First-principles data

AuInCr4S8 (F-43m), at 600 K | r2SCAN | frequency below which heat is carried in 100 nm grains (50%): 130 cm-1 | frequency below which heat is carried in 100 nm grains (90%): 210 cm-1
HgAl2S4 (I-4) | r2SCAN | volume: 23 Å³ per atom [observed: volume 22.07 Å³/atom (diffraction)]
Mn5CrO8 (C2/m) | r²SCAN+U | mean phonon frequency (Mn): 247 cm-1 | mean phonon frequency (Cr): 308 cm-1 | mean phonon frequency (O): 439 cm-1
Ag2In2Te3S (C2), at 300 K | r²SCAN+rVV10 | frequency below which heat is carried in 100 nm grains (50%): 27 cm-1 | frequency below which heat is carried in 100 nm grains (90%): 76 cm-1
Na2SrP4O12 (P4/nbm) | r2SCAN | highest phonon frequency: 1351 cm-1 | highest longitudinal phonon frequency at gamma: 1349 cm-1 | mean phonon frequency: 492 cm-1 | Debye temperature of the mean phonon frequency: 943 K | widest phonon gap: 79 cm-1 | zero point energy: 91.4 meV/atom
chalcopyrite BeSiP2 | r2SCAN | static dielectric constant: 10
SrSiTeO6 (P312) | r2SCAN | largest longitudinal e: 0.21 C/m² | largest longitudinal d: 1.8 pC/N | largest shear d: 5.0 pC/N | size of hydrostatic d: 0.0 pC/N | largest longitudinal g: 20.2 mV m/N | largest thickness coupling k2: 0.2 %
KNaPrNbO5 (P4/nmm) | r2SCAN | rms displacement at 298 K (Nb, c): 0.067 Å | rms displacement at 298 K (Nb, perpendicular to c): 0.071 Å | rms displacement at 298 K (O, c): 0.110 Å | rms displacement at 298 K (O, perpendicular to c): 0.092 Å
CuP2O6 (C2/c) | r²SCAN and HSE06 | electronic permittivity: 2.38 | ionic permittivity: 1.91 | refractive index: 1.54 | birefringence: 0.111 | reflectance below the gap: 0.046 | electronic polarisability: 9.75 Å³ per formula unit
AgCu2NbSe4 (P-42m), holes in the valence band | HSE06+SOC | highest power factor over relaxation time (300 K): 9.3 ×10¹⁰ W/(m K² s) | highest power factor over relaxation time (600 K): 27 ×10¹⁰ W/(m K² s) | highest power factor over relaxation time (900 K): 43 ×10¹⁰ W/(m K² s)
Sr3LaP3 (P213), at 300 K | r²SCAN+rVV10 | cubic forces at classical thermal displacements percent of harmonic: 16 | four phonon percent of heat carrying phonons scattering: 7 | tunnelling percent of conductivity: 13
ZnBeS2 (Pna21) | r2SCAN | highest phonon frequency: 605 cm-1 | highest longitudinal phonon frequency at gamma: 605 cm-1 | mean phonon frequency: 304 cm-1 | Debye temperature of the mean phonon frequency: 584 K | widest phonon gap: 131 cm-1 | zero point energy: 56.6 meV/atom